DFT results

compound; space group; case; method; remark; result; experiment
NbC2 (niobium dicarbide); P6/mmm; with the lattice vectors of NbB2; r2SCAN+D3(BJ); -; "near-Fermi-level density of states (DOS, window half-width ≈ 0.2 eV) 0.487 states/eV per atom; average vF 7.886 10⁵ m/s"; -
rock-salt vanadium monocarbide; -; -; vdW-DF-cx; -; "near-Fermi-level density of states (DOS, window half-width ≈ 0.2 eV) 0.550 states/eV per atom; average vF 4.779 10⁵ m/s"; -
Ca2N (calcium subnitride); R-3m; -; PBE+D3(BJ); -; "near-Fermi-level density of states (DOS, window half-width ≈ 0.2 eV) 0.298 states/eV per atom; average vF 4.613 10⁵ m/s"; -
Mg2Cd; Fm-3m; -; r2SCAN; -; "near-Fermi-level density of states (DOS, window half-width ≈ 0.2 eV) 0.471 states/eV per atom; average vF 9.811 10⁵ m/s; Drude plasma energy ħω_p averaged over directions 7.255 eV; orientation-averaged ρλ product 10.11 10⁻¹⁶ Ω m²"; -
CsCl-type RuGa; -; under biaxial strain of -1% in the (110) plane; PBEsol; -; "near-Fermi-level density of states (DOS, window half-width ≈ 0.2 eV) 0.872 states/eV per atom; average vF 4.873 10⁵ m/s; Drude plasma energy ħω_p averaged over directions 7.625 eV; orientation-averaged ρλ product 5.634 10⁻¹⁶ Ω m²; strain energy 3.429 meV/atom; mean biaxial stress (tension positive) -4.285 GPa"; -
α-aluminium; -; under biaxial strain of +1.6% in the (111) plane; PBE; -; "near-Fermi-level density of states (DOS, window half-width ≈ 0.2 eV) 0.395 states/eV per atom; average vF 14.82 10⁵ m/s; Drude plasma energy ħω_p averaged over directions 12.47 eV; ħω_p,ab 12.62 eV; unscreened plasma frequency along c 12.14 eV; orientation-averaged ρλ product 5.026 10⁻¹⁶ Ω m²"; unstrained Al (Fm-3m): plasma energy = 14.8 eV, plasma energy = 12.5 eV (Drude fit to optical data), product of resistivity and mean free path = 7.6 10⁻¹⁶ Ω m² (single crystal, by Fuchs' model, residual resistivity against thickness)
In (indium metal); I4/mmm; -; PBEsol; -; "near-Fermi-level density of states (DOS, window half-width ≈ 0.2 eV) 0.451 states/eV per atom; average vF 15.25 10⁵ m/s; GH 4.54 GPa; modulus of elasticity (Hill average) 13.18 GPa; elastic constant C11 49.43 GPa; elastic constant C12 40.10 GPa"; shear modulus = 3.68 GPa (A6), Young's modulus = 10.6 GPa (A6), C11 = 44.5 GPa (single crystal, 293 K), C12 = 39.44 GPa (tetragonal)
W3Cu; Pm-3m; -; r2SCAN; -; "near-Fermi-level density of states (DOS, window half-width ≈ 0.2 eV) 0.483 states/eV per atom; average vF 6.729 10⁵ m/s; Drude plasma energy ħω_p averaged over directions 6.518 eV; orientation-averaged ρλ product 8.618 10⁻¹⁶ Ω m²"; -
SrAl2Ga2; P-3m1; -; PBE; -; near-Fermi-level density of states (DOS, window half-width ≈ 0.2 eV) 0.451 states/eV per atom; -
TiHfCN; P3m1; -; WC; -; "near-Fermi-level density of states (DOS, window half-width ≈ 0.2 eV) 0.396 states/eV per atom; average vF 4.081 10⁵ m/s"; -
D022-TiGa3; -; -; optB88-vdW; -; "near-Fermi-level density of states (DOS, window half-width ≈ 0.2 eV) 0.380 states/eV per atom; average vF 5.398 10⁵ m/s"; -
Hf2Pd; I4/mmm; under biaxial strain of +0.5% in the (001) plane; PBE; -; "near-Fermi-level density of states (DOS, window half-width ≈ 0.2 eV) 0.613 states/eV per atom; average vF 4.747 10⁵ m/s; strain energy 0.477 meV/atom; mean biaxial stress (tension positive) 0.856 GPa"; -
Mo3NbN4; P4/mmm; -; r2SCAN+D3(BJ)-ATM; -; near-Fermi-level density of states (DOS, window half-width ≈ 0.2 eV) 0.673 states/eV per atom; -
L11 PtAg; -; -; revPBE; -; "near-Fermi-level density of states (DOS, window half-width ≈ 0.2 eV) 0.436 states/eV per atom; average vF 8.027 10⁵ m/s"; -
B2 MgLa; Pm-3m; -; r2SCAN; -; "near-Fermi-level density of states (DOS, window half-width ≈ 0.2 eV) 1.033 states/eV per atom; average vF 3.532 10⁵ m/s; Drude plasma energy ħω_p averaged over directions 3.586 eV; orientation-averaged ρλ product 15.93 10⁻¹⁶ Ω m²"; -
LaTe; P63/mmc; -; PBEsol+D3(BJ); doubtful; near-Fermi-level density of states (DOS, window half-width ≈ 0.2 eV) 0.769 states/eV per atom; -